r²SCAN run on ZnPo (F-43m) finished: formation energy per atom = -0.3 eV atom⁻¹
GGA-PBEsol run on YNbSi (No. 129) finished: formation energy per atom = -0.7 eV atom⁻¹
r²SCAN run on Fe2P5O16 (P2/c) finished: formation energy per atom = -2.1 eV atom⁻¹
r2SCAN+rVV10 run on BaSr3Ti4O12 (No. 160) finished: formation energy per atom = -3.5 eV atom⁻¹
r2SCAN+rVV10 run on Al2SiTe (No. 122) finished: formation energy per atom = -0.2 eV atom⁻¹
r2SCAN+U run on FeVO4 (Cmcm) finished: formation energy per atom = -2.1 eV atom⁻¹; vs lab value: FeVO4 (P-1): formation enthalpy -277.72 kcal/mol (298 K)
r²SCAN run on Pd42B18S (No. 143), spin polarisation off finished: formation energy per atom = -0.2 eV atom⁻¹
r2SCAN+U run on Li3V5O10 (No. 2) finished: formation energy per atom = -2.5 eV atom⁻¹
r2SCAN+rVV10 run on K2Ag2SnSe4 (P2/c) finished: formation energy per atom = -0.7 eV atom⁻¹
r²SCAN run on Bi4As2Se3 (P-3m1) finished: formation energy per atom = -0.2 eV atom⁻¹
r²SCAN run on Sc2SCl2 (No. 166) finished: formation energy per atom = -2.2 eV atom⁻¹
r²SCAN run on ZrMoO4 (No. 141) finished: formation energy per atom = -2.8 eV atom⁻¹
r²SCAN run on Ni3Rh2 (Immm) finished: formation energy per atom = 0.0 eV atom⁻¹
r²SCAN run on V3Cr4 (R3m) finished: formation energy per atom = 0.0 eV atom⁻¹
r²SCAN run on LaZn2 (No. 74) finished: formation energy per atom = -0.4 eV atom⁻¹; vs lab value: formation enthalpy -101 kJ/mol, or -0.349 eV per atom (give or take 0.061, at 298 K, by solution calorimetry in tin)
r²SCAN run on InAsSe (No. 156) finished: formation energy per atom = -0.4 eV atom⁻¹